## CdCoO₂ in P4/mmm
DFT-PBE results
remark: not the ground state
lowest optical phonon at the zone centre (negative if imaginary): -164.7 cm⁻¹

## LiMg in P4/mmm
WC results
volume: 20.1 Å³ per atom

## LuNbO₂ in R-3m
DFT-PBEsol results
density of states within about 0.2 eV of the Fermi level: 0.398 states/eV per atom
mean Fermi velocity: 6.122 10⁵ m/s

## Sb2Hf2O7 in Fd-3m
DFT-PBEsol results
mean electron mass: 0.47 electron masses

## In2GaAlO6 in P-6m2, +1% biaxial strain in the (0001) plane
DFT-PBE results
lattice constant a: 3.362 Å
lattice constant c: 12.01 Å
density: 5.963 g/cm³
mean distance to the nearest neighbour: 1.987 Å
shortest distance from Al to its first shell of neighbours: 1.879 Å
longest distance from Al to its first shell of neighbours: 1.941 Å

## SiGe in Pnma, +3% uniaxial strain along [010]
MACE-MPA-0 (machine-learned potential) results
volume: 22.2 Å³ per atom

## CoNi in P6₃/mmc
MACE-MPA-0 (machine-learned potential) results
volume: 11.0 Å³ per atom

## RuNbO4 in Cmmm, +1.2% uniaxial strain along [010]
MACE-MPA-0 (machine-learned potential) results
energy relative to the unstrained cell: 1.200 meV/atom
uniaxial stress, positive in tension: 2.756 GPa

## ZrSnSe₄, sheet
DFT (r2SCAN) results
density of states within about 0.2 eV of the Fermi level: 0.151 states/eV per atom

## Hf₂Nb₂Mo₂C₅ in Cm, +0.8% biaxial strain in the (001) plane
PET-MAD-S 1.6 (machine-learned potential) results
energy relative to the unstrained cell: 1.966 meV/atom
mean in-plane stress, positive in tension: 3.208 GPa

## CrFe₂ in Fmmm
rSCAN results
remark: not the ground state; doubtful
density of states within about 0.2 eV of the Fermi level: 0.687 states/eV per atom
mean Fermi velocity: 3.808 10⁵ m/s
spin polarisation near the Fermi level: 33.34 %
largest spin moment on one atom: 2.451 μB

## AsPSe₃ in C2/m
optB88-vdW results
volume: 24.1 Å³ per atom

## TaVC in P-3m1, on the lattice of TaNbC
DFT (r2SCAN) results
density of states within about 0.2 eV of the Fermi level: 0.401 states/eV per atom

## FeNiB₂ in Amm2
DFT-PBE results
net moment: 0.33 μB per atom

## TaSi₅Ge₆ in C2
DFT-PBE results
remark: doubtful
density of states within about 0.4 eV of the Fermi level: 0.296 states/eV per atom

## Ag3AsSe3 in R3c
SCAN results
energy of formation: -0.11 eV per atom
experimental value: formation enthalpy -101.8 kJ/mol, or -0.1507 eV/atom (powder, 298 K, EMF with solid electrolyte)

## clinoenstatite-type magnesium metagermanate, at 1.5 GPa
rigid-ion Morse (force field) results
volume: 11.2 Å³ per atom
experimental value: MgGeO3 (C2/c) at ambient pressure: volume 10.88 Å³/atom (293 K, diffraction)

## LiAg₇ in Fm-3m
MACE-MPA-0 (machine-learned potential) results
bulk modulus: 73 GPa

## Zr₃TiO₈ in I-42m, +2% biaxial strain in the (001) plane
PET-OMat-S (machine-learned potential) results
energy relative to the unstrained cell: 12.64 meV/atom
mean in-plane stress, positive in tension: 8.704 GPa

## cubic LaAlO3 in Pm-3m, -1% biaxial strain in the (001) plane
revPBE+D3(BJ) results
energy relative to the unstrained cell: 2.686 meV/atom
mean in-plane stress, positive in tension: -4.065 GPa

## Cd₄As₂S in P3m1, -1% biaxial strain in the (0001) plane
DFT-PBEsol results
strain normal to the (0001) plane: 0.497 %

## Pb₂TeSeO₆ in Pm, -3% uniaxial strain along [010]
DFT-PBE results
theoretical band gap: 2.54 eV

## CaCdZnS₃ in P3m1, +1% biaxial strain in the (0001) plane
DFT-PBE results
volume: 26.0 Å³ per atom

## Ni8GeSi7 in Cm, +0.8% biaxial strain in the (001) plane
DFT (r2SCAN) results
longest distance from Ge to its first shell of neighbours: 2.703 Å
strain normal to the (001) plane: -0.782 %